First-principles data

Crystal	Symmetry	Case	observed	Functional	Remark	Heat of formation [eV per atom]
Ir3Pb2Se2	R-3m	-	-	DFT (PBE)	-	0.0
EuSrO2	P4/mmm	-	-	DFT (PBE)	-	-2.7
Mo2TiN3	P-6m2	-	-	r2SCAN meta-GGA	-	-0.9
C49 titanium disilicide	Cmcm	-	TiSi2 (Fddd): formation enthalpy = -171 kJ/mol (solute-solvent drop calorimetry)	DFT (PBEsol)	-	-0.7
Ge2BiSb3Te8	Cm	-	-	DFT (PBE)	-	0.0
Pb2SiC	R3m	-	-	DFT-LDA	-	0.8
In2Ga2NAs3	R3m	-	-	DFT-LDA	doubtful: it includes the strain energy of another functional's geometry	-0.2
TaNbN2	P-62m	-	-	r2SCAN meta-GGA	doubtful: it includes the strain energy of another functional's geometry	-1.4
SnSi5C6	R3	-	-	revTPSS	doubtful: it includes the strain energy of another functional's geometry	-0.1
Mn6GaSn	P-6m2	spins ferromagnetic	-	AM05	doubtful: it includes the strain energy of another functional's geometry	0.1
TiIrSi2	P4/mmm	-	-	DFT (PBE)	-	-0.5
GaAlB2N4	P1	P1 order with 58% unlike pairs	-	PW91	-	-1.0
VPtTe4	P2/m	-	-	LAK	doubtful: it includes the strain energy of another functional's geometry	-0.3
Ga3Al2P2Sb3	R3m	-	-	PBE+D3	-	-0.3
GeSc2Te4	R-3m	-	-	DFT (PBE)	-	-0.3
SrPbAsI	Pmm2	-	-	revTPSS	doubtful: it includes the strain energy of another functional's geometry	-0.7
Ti2ZrMoSi4	Pmm2	-	-	r2SCAN meta-GGA	-	-0.4
SbVTe4	P63/mmc	-	-	PBE+D3(BJ)	-	-0.1
Cd4HgSe5	P63mc	-	-	DFT-LDA	-	-0.5
Al2B2N3As	R3m	-	-	DFT-LDA	doubtful: it includes the strain energy of another functional's geometry	-1.0
HfVSSe3	P3m1	-	-	PBE+D3(BJ)	-	-1.1
GaGe11	Cm	-	-	PET-MAD-S 1.6 (machine-learned potential)	doubtful: it relaxed to a cell whose proportions differ from the given one's by over 8%	0.3
LaYAu2Bi4	P4mm	-	-	DFT (PBEsol)	-	-0.6
NbTiAlC	P3m1	-	-	DFT-LDA	doubtful: it includes the strain energy of another functional's geometry	-0.7
Sn3Te2	P21/m	-	-	r2SCAN meta-GGA	doubtful: it includes the strain energy of another functional's geometry	0.0
TaZrC2	P4/mmm	-	-	DFT (PBE)	-	-0.8
BaSrCrBiSe6	F-43m	-	-	SevenNet-l3i5 (machine-learned potential)	-	-0.8
CrAsO4 (chromium arsenate)	Cmcm	-	CrAsO4 (phase not stated): formation enthalpy = -1062.1 kJ/mol (298.15 K)	r2SCAN meta-GGA	not the ground state	-1.8
In4GaP3Sb2	R3m	-	-	PET-OMat-S (machine-learned potential)	-	-0.1
Ta4WMo3N8	C2/m	-	-	DFT (PBEsol)	-	-0.9
Zr2Ti3	R-3m	-	-	revPBE	doubtful: it includes the strain energy of another functional's geometry	0.2
Lu2ScAlO6	P4/mmm	-	-	MACE-MPA-0 (machine-learned potential)	-	-3.2